Simulation summary

Task: estimate the MACE-MPA-0 (machine-learned potential) result for orthorhombic Ni$_{2}$Pd$_{3}$IrFe$_{2}$ (Pmmm).
Answer: G$_{Hill}$ 86.71 GPa and Young's modulus (Voigt–Reuss–Hill average) 225.3 GPa

Q: What does MACE-MPA-0 (machine-learned potential) give for Zn2SSe (P-4m2)?
A: The G$_{Hill}$ is 28.81 GPa, the Young's modulus (Voigt–Reuss–Hill average) is 74.99 GPa and the relative energy vs. the P3m1 polymorph is -3.40 meV/atom.

Q: What does PBE+D3(BJ) give for rhombohedral ordered Hg$_{0.5}$Zn$_{0.5}$Se$_{0.5}$Te$_{0.5}$ (R3m) (remark: doubtful)?
A: The G$_{Hill}$ is 12.77 GPa, the Young's modulus (Voigt–Reuss–Hill average) is 35.10 GPa, the single-crystal elastic constant C11 is 62.93 GPa, the single-crystal elastic constant C12 is 37.43 GPa, the single-crystal elastic constant C13 is 34.25 GPa and the single-crystal elastic constant C33 is 82.89 GPa.

Task: estimate the PBEsol result for CuAu-ordered GaAs$_{0.5}$Sb$_{0.5}$ (on the lattice of Al2AsSb) (remark: doubtful: the k-mesh, or the interpolation on it, may be too coarse).
Answer: G$_{Hill}$ 31.93 GPa, Young's modulus (Voigt–Reuss–Hill average) 80.82 GPa, single-crystal elastic constant C11 100.7 GPa, single-crystal elastic constant C12 30.95 GPa, polycrystalline Poisson's ratio ν (Hill average) 0.266 and longitudinal wave velocity of the polycrystalline aggregate 4.308 km s⁻¹

Q: What does PET-OMat-S (machine-learned potential) give for Ni2Co5Pt3 (P3m1)?
A: The G$_{Hill}$ is 65.19 GPa, the Young's modulus (Voigt–Reuss–Hill average) is 177.1 GPa, the single-crystal elastic constant C11 is 371.9 GPa, the single-crystal elastic constant C12 is 160.2 GPa, the single-crystal elastic constant C13 is 125.4 GPa and the single-crystal elastic constant C33 is 323.3 GPa.

Task: estimate the PET-OMAD-S (machine-learned potential) result for orthorhombic ordered Ta$_{0.75}$Nb$_{0.25}$W$_{0.25}$Mo$_{0.75}$ (Cmm2).
Answer: G$_{Hill}$ 62.60 GPa and Young's modulus (Voigt–Reuss–Hill average) 171.4 GPa

Q: What does LDA give for 2H graphite (carbon)?
A: The G$_{Hill}$ is 117.0 GPa, the Young's modulus (Voigt–Reuss–Hill average) is 282.0 GPa, the single-crystal elastic constant C11 is 1088 GPa, the single-crystal elastic constant C12 is 209.6 GPa, the single-crystal elastic constant C13 is -2.68 GPa and the single-crystal elastic constant C33 is 30.21 GPa.
Measurements on it find a shear modulus of 9.7 GPa (graphite, polycrystal, 298 K, isotropic graphite, extrapolated to zero porosity), a Young's modulus of 1000 GPa (graphite, single crystal, whisker, tensile along whisker axis), a C11 of 1060 GPa (graphite, velocity of sound), a C12 of 180 GPa (graphite, 300 K), a C13 of 15 GPa (graphite, velocity of sound) and a C33 of 36.5 GPa (graphite, 298 K, highly ordered pyrolytic graphite, in air).

Q: What does PET-OMat-S (machine-learned potential) give for MnFe2PtNi8 (P4mm)?
A: The G$_{Hill}$ is 94.36 GPa, the Young's modulus (Voigt–Reuss–Hill average) is 226.5 GPa, the single-crystal elastic constant C11 is 198.6 GPa, the single-crystal elastic constant C12 is 81.81 GPa, the single-crystal elastic constant C13 is 91.88 GPa and the single-crystal elastic constant C33 is 207.0 GPa.

Task: estimate the MACE-MPA-0 (machine-learned potential) result for trigonal Mn$_{6}$Fe$_{3}$GeSi$_{2}$ (P-3m1).
Answer: G$_{Hill}$ 71.18 GPa, Young's modulus (Voigt–Reuss–Hill average) 179.0 GPa, single-crystal elastic constant C11 256.5 GPa, single-crystal elastic constant C12 69.16 GPa, single-crystal elastic constant C13 41.89 GPa and single-crystal elastic constant C33 286.9 GPa

Q: What does MACE-MPA-0 (machine-learned potential) give for Ba2ScBiO6 (P4/mmm)?
A: The G$_{Hill}$ is 66.68 GPa, the Young's modulus (Voigt–Reuss–Hill average) is 165.5 GPa, the polycrystalline Poisson's ratio ν (Hill average) is 0.241, the longitudinal wave velocity of the polycrystalline aggregate is 5.407 km s⁻¹, the shear sound speed (polycrystalline) is 3.158 km s⁻¹ and the elastic-constant Debye temperature T$_{D}$ is 418.1 K.

Q: What does LDA give for monoclinic SnTl$_{2}$Te$_{3}$ (C2/m)?
A: The G$_{Hill}$ is 8.98 GPa, the Young's modulus (Voigt–Reuss–Hill average) is 24.35 GPa, the polycrystalline Poisson's ratio ν (Hill average) is 0.355, the longitudinal wave velocity of the polycrystalline aggregate is 2.296 km s⁻¹, the shear sound speed (polycrystalline) is 1.088 km s⁻¹ and the elastic-constant Debye temperature T$_{D}$ is 113.4 K.

Task: estimate the PET-OMat-S (machine-learned potential) result for La2Co3Cu3 (Pmmm).
Answer: G$_{Hill}$ 33.49 GPa, Young's modulus (Voigt–Reuss–Hill average) 89.21 GPa, polycrystalline Poisson's ratio ν (Hill average) 0.332, longitudinal wave velocity of the polycrystalline aggregate 3.985 km s⁻¹, shear sound speed (polycrystalline) 1.999 km s⁻¹ and elastic-constant Debye temperature T$_{D}$ 265.0 K

Task: estimate the PBE result for orthorhombic TiSnCa$_{2}$O$_{6}$ (Pmm2).
Answer: G$_{Hill}$ 25.22 GPa, Young's modulus (Voigt–Reuss–Hill average) 69.41 GPa, polycrystalline Poisson's ratio ν (Hill average) 0.376, longitudinal wave velocity of the polycrystalline aggregate 5.403 km s⁻¹ and shear sound speed (polycrystalline) 2.408 km s⁻¹

Task: estimate the PBE+D3(BJ) result for 3C-gallium phosphide.
Answer: G$_{Hill}$ 52.91 GPa, Young's modulus (Voigt–Reuss–Hill average) 131.0 GPa, single-crystal elastic constant C11 132.2 GPa, single-crystal elastic constant C12 58.66 GPa and single-crystal elastic constant C44 67.56 GPa
Measurements on it find a shear modulus of 56.5 GPa, a Young's modulus of 140 GPa, a C11 of 141 GPa, a C12 of 63 GPa (cubic, single crystal, 298 K) and a C44 of 70.47 GPa (single crystal, 300 K).

Q: What does EAM (force field) give for orthorhombic Mo$_{2}$W$_{5}$ (Fmmm)?
A: The G$_{Hill}$ is 148.6 GPa and the Young's modulus (Voigt–Reuss–Hill average) is 382.3 GPa.

Task: estimate the PET-OMAD-S (machine-learned potential) result for rhombohedral Zn$_{4}$C$_{3}$ (R-3m).
Answer: G$_{Hill}$ 22.29 GPa, Young's modulus (Voigt–Reuss–Hill average) 63.26 GPa, single-crystal elastic constant C11 187.3 GPa, single-crystal elastic constant C12 114.2 GPa, single-crystal elastic constant C13 102.4 GPa and single-crystal elastic constant C33 164.8 GPa

Task: estimate the PET-OMat-S+D3(BJ) (machine-learned potential) result for monoclinic CdCaBr$_{4}$ (P2/m).
Answer: G$_{Hill}$ 8.58 GPa, Young's modulus (Voigt–Reuss–Hill average) 22.04 GPa and polycrystalline Poisson's ratio ν (Hill average) 0.285

Task: estimate the MACE-MPA-0 (machine-learned potential) result for hexagonal cadmium telluride.
Answer: G$_{Hill}$ 11.72 GPa, Young's modulus (Voigt–Reuss–Hill average) 31.44 GPa, single-crystal elastic constant C11 49.77 GPa, single-crystal elastic constant C12 28.60 GPa, single-crystal elastic constant C13 20.29 GPa and single-crystal elastic constant C33 60.02 GPa
Experimentally, CdTe (F-43m) has a shear modulus of 14.2 GPa and a Young's modulus of 36.5 GPa (polycrystal, 298 K, hot-pressed Irtran).

Q: What does WC give for trigonal Mg$_{3}$O$_{2}$Se (P-3m1)?
A: The G$_{Hill}$ is 49.84 GPa, the Young's modulus (Voigt–Reuss–Hill average) is 129.4 GPa, the single-crystal elastic constant C11 is 165.0 GPa, the single-crystal elastic constant C12 is 96.53 GPa, the single-crystal elastic constant C13 is 65.91 GPa and the single-crystal elastic constant C33 is 175.7 GPa.

Task: estimate the PBE result for cubic GaLiF$_{4}$ (P-43m).
Answer: G$_{Hill}$ 13.34 GPa, Young's modulus (Voigt–Reuss–Hill average) 36.05 GPa, single-crystal elastic constant C11 46.24 GPa, single-crystal elastic constant C12 37.57 GPa and single-crystal elastic constant C44 27.01 GPa

Task: estimate the RPBE result for zinc-blende CuCl (F-43m) (started as R3m).
Answer: G$_{Hill}$ 10.59 GPa, Young's modulus (Voigt–Reuss–Hill average) 29.09 GPa, E − E$_{WZ}$ -1.35 meV/atom, polycrystalline Poisson's ratio ν (Hill average) 0.373 and longitudinal wave velocity of the polycrystalline aggregate 3.693 km s⁻¹
Experimentally, it has a shear modulus of 8.9 GPa, a Young's modulus of 24.8 GPa, a Poisson's ratio of 0.396 (zincblende, Hill average from single-crystal stiffnesses, ultrasonic pulse) and a longitudinal speed of sound of 3.512 km/s (zincblende, Hill average from single-crystal stiffnesses, ultrasonic pulse).

Task: estimate the PET-MAD-S 1.6 (machine-learned potential) result for cubic zirconium nitride (Fm-3m) (on the lattice of InN).
Answer: G$_{Hill}$ 124.2 GPa, Young's modulus (Voigt–Reuss–Hill average) 307.8 GPa, single-crystal elastic constant C11 425.9 GPa, single-crystal elastic constant C12 82.15 GPa, single-crystal elastic constant C44 99.70 GPa and polycrystalline Poisson's ratio ν (Hill average) 0.239
When unstrained ZrN (Fm-3m) is measured, the C11 is 471 GPa (295 K, neutron scattering), the C44 is 138 GPa (295 K, neutron scattering) and the Poisson's ratio is 0.25. When unstrained ZrN (cubic rocksalt, Fm-3m) is measured, the shear modulus is 157 GPa. When unstrained ZrN (cubic, Fm-3m) is measured, the Young's modulus is 500 GPa. When unstrained ZrN (rock salt, Fm-3m) is measured, the C12 is 88 GPa.

Q: What does SevenNet-0+D3(BJ) (machine-learned potential) give for monoclinic ordered Na$_{0.5}$Li$_{0.5}$MnO$_{2}$ (P2)?
A: The G$_{Hill}$ is 37.97 GPa, the Young's modulus (Voigt–Reuss–Hill average) is 101.0 GPa, the polycrystalline Poisson's ratio ν (Hill average) is 0.329, the longitudinal wave velocity of the polycrystalline aggregate is 6.034 km s⁻¹, the shear sound speed (polycrystalline) is 3.044 km s⁻¹ and the elastic-constant Debye temperature T$_{D}$ is 466.7 K.

Task: estimate the PBE result for hexagonal barium iodide.
Answer: G$_{Hill}$ 7.99 GPa, Young's modulus (Voigt–Reuss–Hill average) 21.40 GPa, single-crystal elastic constant C11 33.06 GPa, single-crystal elastic constant C12 21.56 GPa and single-crystal elastic constant C13 15.89 GPa

Task: estimate the MACE-MPA-0 (machine-learned potential) result for monoclinic ordered Sn$_{0.4}$Si$_{0.6}$C (Cm).
Answer: G$_{Hill}$ 106.9 GPa and Young's modulus (Voigt–Reuss–Hill average) 267.2 GPa

Task: estimate the PET-MAD-S 1.6 (machine-learned potential) result for rhombohedral WZrAg$_{2}$O$_{6}$ (R-3).
Answer: G$_{Hill}$ 71.71 GPa, Young's modulus (Voigt–Reuss–Hill average) 188.3 GPa, polycrystalline Poisson's ratio ν (Hill average) 0.313, longitudinal wave velocity of the polycrystalline aggregate 5.775 km s⁻¹, shear sound speed (polycrystalline) 3.011 km s⁻¹ and elastic-constant Debye temperature T$_{D}$ 434.3 K

Task: estimate the MACE-MPA-0 (machine-learned potential) result for LaPbAlTiO6 (P42/mmc).
Answer: G$_{Hill}$ 101.1 GPa, Young's modulus (Voigt–Reuss–Hill average) 256.3 GPa, maximum zone-centre vibrational frequency of the computational cell 758.4 cm-1, energy relative to the ordered F-43m structure 19.37 meV/atom, polycrystalline Poisson's ratio ν (Hill average) 0.267 and longitudinal wave velocity of the polycrystalline aggregate 6.628 km s⁻¹

Task: estimate the vdW-DF-cx result for trigonal tellurium (P3$_{1}$21) (remark: doubtful).
Answer: G$_{Hill}$ 22.96 GPa, Young's modulus (Voigt–Reuss–Hill average) 57.02 GPa, single-crystal elastic constant C11 54.37 GPa, single-crystal elastic constant C12 13.27 GPa, single-crystal elastic constant C13 34.02 GPa and single-crystal elastic constant C33 86.13 GPa
In the lab, it shows a shear modulus of 16.7 GPa (polycrystal, 298 K), a Young's modulus of 41 GPa, a C11 of 32.57 GPa (trigonal, single crystal, 298 K), a C12 of 8.45 GPa (single crystal), a C13 of 24.9 GPa (trigonal, single crystal, 298 K) and a C33 of 71.7 GPa (single crystal).

Task: estimate the PBEsol result for wurtzite cadmium sulfide (P6$_{3}$mc).
Answer: G$_{Hill}$ 17.19 GPa, Young's modulus (Voigt–Reuss–Hill average) 47.23 GPa, single-crystal elastic constant C11 86.84 GPa, single-crystal elastic constant C12 53.75 GPa and single-crystal elastic constant C13 46.10 GPa
In experiments on it, the shear modulus is 15 GPa (hexagonal, 293 K, polycrystal average from single-crystal data), the Young's modulus is 42 GPa, the C11 is 85.65 GPa (hexagonal, single crystal, constant electric field), the C12 is 50.4 GPa (single crystal, 298 K) and the C13 is 46.2 GPa (hexagonal, single crystal).

Q: What does MACE-MPA-0 (machine-learned potential) give for Sr2GaNbO6 (P4/mmm)?
A: The G$_{Hill}$ is 83.87 GPa, the Young's modulus (Voigt–Reuss–Hill average) is 211.4 GPa, the single-crystal elastic constant C11 is 293.9 GPa, the single-crystal elastic constant C12 is 87.00 GPa, the single-crystal elastic constant C13 is 88.57 GPa and the single-crystal elastic constant C33 is 217.9 GPa.

Q: What does SevenNet-l3i5 (machine-learned potential) give for trigonal ordered Hg$_{0.5}$Zn$_{0.5}$Se (P3m1)?
A: The G$_{Hill}$ is 15.80 GPa, the Young's modulus (Voigt–Reuss–Hill average) is 42.64 GPa, the single-crystal elastic constant C11 is 65.83 GPa, the single-crystal elastic constant C12 is 38.20 GPa, the single-crystal elastic constant C13 is 32.33 GPa and the single-crystal elastic constant C33 is 89.66 GPa.

Q: What does SevenNet-l3i5+D3(BJ) (machine-learned potential) give for rhombohedral lithium metaarsenite (R-3m)?
A: The G$_{Hill}$ is 44.51 GPa, the Young's modulus (Voigt–Reuss–Hill average) is 120.4 GPa, the single-crystal elastic constant C11 is 195.9 GPa, the single-crystal elastic constant C12 is 121.6 GPa, the single-crystal elastic constant C13 is 101.3 GPa and the single-crystal elastic constant C33 is 190.5 GPa.